InSbSe4 [P-1]; BEEF-vdW; density of states within about 0.4 eV of the Fermi level: 0.353 states/eV per atom
Fe2PdAl2B2 [No. 65], -1.6% (001) biaxial strain; HISS; density of states within about 0.2 eV of the Fermi level: 0.151 states/eV per atom; spin polarisation near the Fermi level: -0.23 %; largest spin moment on one atom: 2.107 μB
Zn4SSe2Te [No. 160]; Stillinger-Weber (force field); elastic constant C44: 30.58 GPa; Poisson's ratio (Hill average): 0.320; longitudinal speed of sound in a polycrystal: 5.184 km/s; transverse speed of sound in a polycrystal: 2.668 km/s; elastic Debye temperature: 309.7 K
ThNF [No. 166]; HSE06; elastic Debye temperature: 355.7 K
TiTaCo3Ir [No. 160]; PET-OMat-S (machine-learned potential); formation energy: -0.35 eV/atom
Tl2SiS3 [C2/m]; r2SCAN (remark: doubtful); mean electron effective mass: 0.46 m_e
C3H5ClN2S [P21/c]; rVV10; formation energy: -0.18 eV/atom
Ni3S4 [No. 166]; r2SCAN+rVV10; density of states within about 0.2 eV of the Fermi level: 0.368 states/eV per atom
B1-MoN [No. 225]; GAM; volume: 10.2 Å³/atom; vs lab value: MoN (P63mc): volume 10.01 Å³/atom (diffraction)
Cu2MnSiS3Se [No. 8]; PBEsol; lowest optical phonon at the zone centre (negative if imaginary): 58.93 cm⁻¹
BaRh3Zn2 [No. 191], -1.2% (0001) biaxial strain; HSE06; calculated band gap: 0.00 eV
Cs2BaSrTe2F2 [No. 99], 6 GPa; HSE06; calculated band gap: 1.83 eV